Computed values

When Lu<sub>3</sub>O<sub>4</sub>Cl [R-3m] is calculated with hybrid DFT (HSE06), the computed direct gap E<sub>g</sub>^dir is 5.76 eV.
When AuFeNa<sub>2</sub>F<sub>6</sub> [I4/mmm] is calculated with r²SCAN+U, the computed direct gap E<sub>g</sub>^dir is 1.63 eV.
We ran hybrid DFT (HSE06) on ordered CsI<sub>0.75</sub>Cl<sub>0.25</sub> [P4/mmm] and found that its computed direct gap E<sub>g</sub>^dir is 4.83 eV.
We ran hybrid DFT (HSE06) on Li2TiN2 [P-3m1] and found that its computed direct gap E<sub>g</sub>^dir is 2.59 eV.
When Fe<sub>3</sub>F<sub>8</sub>·2H<sub>2</sub>O [C2/m] is calculated with r²SCAN+U, the computed direct gap E<sub>g</sub>^dir is 0.76 eV.
We ran hybrid DFT (HSE06) on NaSiO2(OH) [P1] and found that its computed direct gap E<sub>g</sub>^dir is 6.61 eV.
When Pb<sub>2</sub>AlO<sub>6</sub>As [Pmn2<sub>1</sub>] is calculated with hybrid DFT (HSE06), the computed direct gap E<sub>g</sub>^dir is 4.44 eV.
When HfPt<sub>2</sub>O<sub>6</sub> [P-31m] is calculated with hybrid DFT (HSE06), the computed direct gap E<sub>g</sub>^dir is 3.43 eV.
We ran r²SCAN+U on lithium nickel phosphate (LiNiPO<sub>4</sub>) [Pc] and found that its computed direct gap E<sub>g</sub>^dir is 3.45 eV. In experiments on LiNiPO4 (Pnma), the optical gap is 5.1 eV (powder, main absorption edge in diffuse reflectance).
We ran hybrid DFT (HSE06) on AuNaCl<sub>2</sub> [I4/mcm] and found that its computed direct gap E<sub>g</sub>^dir is 3.98 eV.
We ran DFT (r2SCAN) on Mn<sub>2</sub>Sr<sub>2</sub>As<sub>2</sub>O [Pccm] and found that its computed direct gap E<sub>g</sub>^dir is 0.78 eV.
We ran hybrid DFT (HSE06) on Ba2Be2HfO6 [R-3m] and found that its computed direct gap E<sub>g</sub>^dir is 6.31 eV.
When SnInCsCl<sub>6</sub> [Pna2<sub>1</sub>] is calculated with HSEsol, the computed direct gap E<sub>g</sub>^dir is 4.13 eV, the computed electronic band gap E<sub>g</sub> with SOC included is 4.13 eV, the density ρ is 3.08 g/cm³ and the energy relative to the most stable decomposition products is 24 meV per atom.
When BeCuRa3O5 [P21/m, no. 11] is calculated with DFT (r2SCAN), the computed direct gap E<sub>g</sub>^dir is 1.63 eV.
When LaCu4Mn3O12 [Im-3] is calculated with DFT (r2SCAN), the computed direct gap E<sub>g</sub>^dir is 0.67 eV.
When copper trifluoride (CuF<sub>3</sub>) [Pm-3m] is calculated with DFT (r2SCAN), the computed direct gap E<sub>g</sub>^dir is 1.41 eV.
When FeMg<sub>2</sub>Tl<sub>4</sub>Cl<sub>11</sub> [Amm2] is calculated with r²SCAN+U+rVV10, the computed direct gap E<sub>g</sub>^dir is 1.20 eV.
When CdCaO<sub>2</sub> [R-3m] is calculated with r²SCANh, the computed direct gap E<sub>g</sub>^dir is 3.27 eV and the density ρ is 5.77 g/cm³. In experiments on Cd0.5Ca0.5O (alloy, Fm-3m), the optical gap is 2.83 eV.
We ran hybrid DFT (HSE06) on ScK<sub>2</sub>RbF<sub>6</sub> [Fm-3m] and found that its computed direct gap E<sub>g</sub>^dir is 8.02 eV.
We ran hybrid DFT (HSE06) on Tl2SiXeF6 [I4/mmm] and found that its computed direct gap E<sub>g</sub>^dir is 5.71 eV.
When MnCuTlTe<sub>2</sub> [I-4m2] is calculated with hybrid DFT (HSE06), the computed direct gap E<sub>g</sub>^dir is 1.25 eV.
We ran HSE06+D3 on SO3I2Cl [P-1] and found that its computed direct gap E<sub>g</sub>^dir is 0.94 eV, its density ρ is 3.84 g/cm³ and its energy relative to the most stable decomposition products is 60 meV per atom.
When Hf<sub>3</sub>Lu<sub>2</sub>Ba<sub>3</sub>O<sub>12</sub> [P2<sub>1</sub>/m] (no spin) is calculated with hybrid DFT (HSE06), the computed direct gap E<sub>g</sub>^dir is 5.23 eV and the density ρ is 8.48 g/cm³.
We ran DFT (r2SCAN) on Mn<sub>2</sub>Na<sub>3</sub>O<sub>4</sub> [C2] and found that its computed direct gap E<sub>g</sub>^dir is 1.25 eV.